PBEsol+DMFT gives TiCu2Ga (Fm-3m) (on the lattice of TiCu2Al) a largest lasting moment of a d shell in the paramagnet of 0.138 μB, a largest instantaneous moment of a d shell of 1.660 μB and a mass enhancement of the quasiparticles of 1.164.
HSE06 predicts that K2PbGeBr6 (No. 146) has a lowest optical phonon at the zone centre (negative if imaginary) of 34.26 cm⁻¹.
r2SCAN gives RuPt7 (No. 225) a lattice constant a of 7.841 Å, a density of 20.20 g/cm³ and a mean distance to the nearest neighbour of 2.772 Å.
LDA gives B2CTe (I-42d) a volume of 11 Å³ per atom.
DD-r2SCANH predicts that CsScCdBr6 (No. 149) has a theoretical smallest direct gap of 6.003 eV.
r2SCAN gives LaRhP (I41md) a resistivity at 300 K of 73 μΩ cm.
r2SCAN gives CsVP2 (No. 227) a volume of 32 Å³ per atom.
r2SCAN gives SnPbGe2Si8 (No. 1) (+1.2% biaxial strain in the (010) plane) a volume of 23 Å³ per atom.
As measured, AlN (F-43m) has a smallest direct gap of 5.93 eV (film, spectroscopic ellipsometry). GW (G0W0@r2SCAN) predicts that AlN (F-43m) (+2.25% shear strain between [110] and [001]) has a theoretical smallest direct gap of 6.077 eV.
HSEsol gives MoNi2 (No. 227) (remark: doubtful: a missing or small moment may come from starting with too little spin, or none) a bulk modulus of 288 GPa.
r2SCAN gives cubic manganese hexafluorozirconate (No. 225) (-0.5% biaxial strain in the (001) plane) a volume of 17 Å³ per atom.
HSE06 predicts that Hf2TaCN2 (No. 139) has a theoretical band gap of 0.0 eV.